DFT results

Compound & Symmetry & System & experiment & Method & Result \\
\hline
cubic K$_{2}$Sn$_{2}$O$_{3}$ & - & - & - & evGW0 from r2SCAN & lowest direct quasiparticle bandgap at the evGW₀ level 2.80 eV \\
rock-salt MgSe & Fm-3m & - & formation enthalpy -272 kJ/mol (NaCl type (B1), 298 K) & r²SCAN & formation enthalpy -1.46 eV/atom \\
CrNb2O6 & P42/mnm & - & - & r²SCAN & calculated Kane energy E$_{P}$ of the lowest direct interband transition 0.00 eV \\
Er15Ga2Si14 & Pmma & - & - & r2SCAN+rVV10 & bulk modulus B$_{0}$ 100 GPa \\
Cu2CdSiS4 & I-42m & temperature: 600, doping: 21 & - & r²SCAN & ratio of the maximum n-type power factor along the best axis to the worst-axis power factor at the same carrier concentration and 600 K 1.3; complexity factor N$_{v}$*K* for p-type doping of 10²¹ carriers/cm³ at 600 K 4.0; peak σS² along the most favourable axis relative to σS² along the least favourable axis at equal p-type doping (600 K) 2.0 \\
Ba$_{2}$La$_{2}$TiTa$_{2}$O$_{12}$ & R-3 & - & - & r²SCAN & ρ 7.36 g/cm^3; E$_{coh}$ per atom 6.95 eV/atom \\
Cu3NiPd2O6 & I4122 & - & - & r²SCAN & calculated bandgap 0.74 eV \\
Fe$_{5}$Al$_{3}$(100) & Im-3m & - & - & r²SCAN & surface energy σ 2.02 J/m^2 \\
MgZnIn4Ge2P8 & P-42m & - & - & r²SCAN & formation enthalpy -0.34 eV/atom \\
L-SbOF & - & - & - & HSE06 & calculated band gap with SOC 4.23 eV \\
C54 TiSi2 & Fddd & - & plasma energy 4.2 eV (Drude fit to optical constants) & r²SCAN & minimum over directions of the r2SCAN phonon-limited resistivity ρ at 300 K 10.33 μΩ cm; resistivity anisotropy ρ$_{max}$/ρ$_{min}$ (r2SCAN) 1.13; electrical resistivity due to phonon scattering at 77 K, calculated with Ziman's formula and the r2SCAN functional 0.73 μΩ cm; r2SCAN phonon-limited TCR at 300 K 0.424 % per K; Drude mean free time of electrons at 300 K from the r2SCAN functional 15.5 fs; ħω_p (r²SCAN) 5.32 eV \\
NaTl$_{2}$BiF$_{6}$ & C2/c & - & - & r²SCAN & net spin moment 0.00 μB/atom \\
3R-LiTiS2 & R-3m & (10-17) surface & - & r²SCAN & surface energy σ 0.47 J/m^2 \\
VNi2Ga2 & P-3m1 & - & - & PBEsol & bulk modulus B$_{0}$ 153 GPa \\
CaTiNiPtBi2 & I212121 & (001) surface, no spin & - & r²SCAN & surface energy σ 1.04 J/m^2 \\
half-Heusler LiInGe & F-43m & - & - & r²SCAN & average volume per atom 21.0 Å3/atom \\
Sc$_{2}$HfN$_{3}$ & Immm & - & - & r2SCAN, from the optical spectrum & ω$_{p}$,intra 5.73 eV \\
V$_{2}$O$_{5}$ & Pnma & temperature: 300 & V2O5 (Pmmn): thermal conductivity 4.4 W/(m K) (298 K) & Boltzmann equation in PET-MAD, on a structure that the potential relaxed and DFT didn't & coherence (tunnelling) conductivity normalised to total κ$_{L}$ at 300 K (BTE, MLIP force constants) 9.00 %; τ$_{4ph}$⁻¹/τ$_{tot}$⁻¹ for heat-carrying phonons at T = 300 K (machine-learned potential, Boltzmann equation) 14.0 %; phonon mean free path at which the normalized cumulative κ$_{L}$ reaches 0.5 (BTE with an MLFF, T = 300 K) 8.8 nm; a-axis lattice thermal conductivity at 300 K (BTE, machine-learned potential) 2.53 W/mK; lattice thermal conductivity along the b axis at 300 K from the Boltzmann transport equation with a machine-learning potential 8.05 W/mK; c-axis κ$_{lat}$ at 300 K from Boltzmann transport with a machine-learned force field 1.06 W/mK \\
Ge$_{3}$AsP & C2/m & - & - & HSE06 & formation enthalpy 0.03 eV/atom \\
LaPb$_{3}$O & P4/nmm & - & - & r²SCAN & average volume per atom 27.2 Å3/atom \\
CaGeO$_{3}$(11-23) & R-3 & - & - & r²SCAN & surface energy σ 0.85 J/m^2 \\
Lu$_{3}$HfPt$_{4}$Sn$_{4}$(110) & P-43m & - & - & r²SCAN & surface energy σ 1.43 J/m^2 \\
SrPtBi & P-6m2 & - & - & r2SCAN+rVV10 & net spin moment 0.00 μB/atom \\
LaYZn2P2O2 & R3m & temperature: 300 & - & Boltzmann equation in PET-MAD, on a structure that the potential relaxed and DFT didn't & orientationally averaged κ$_{ph}$ at T = 300 K from the BTE with MLIP force constants 6.54 W/mK; highest principal lattice thermal conductivity at 300 K from the Peierls–Boltzmann equation with a machine-learned force field 8.00 W/mK; smallest eigenvalue of κ$_{lat}$ (ML potential, phonon BTE, T = 300 K) 3.62 W/mK; MLIP-based Boltzmann-transport lattice thermal conductivity anisotropy (highest/lowest direction) at 300 K 2.21; directionally averaged lattice thermal conductivity κ$_{L}$ of the isotopically pure crystal at 300 K from the phonon BTE with an ML potential 6.69 W/mK; average phonon linewidth as a percentage of frequency at 300 K from a BTE calculation with a machine learning potential (MLP) 2.32 % \\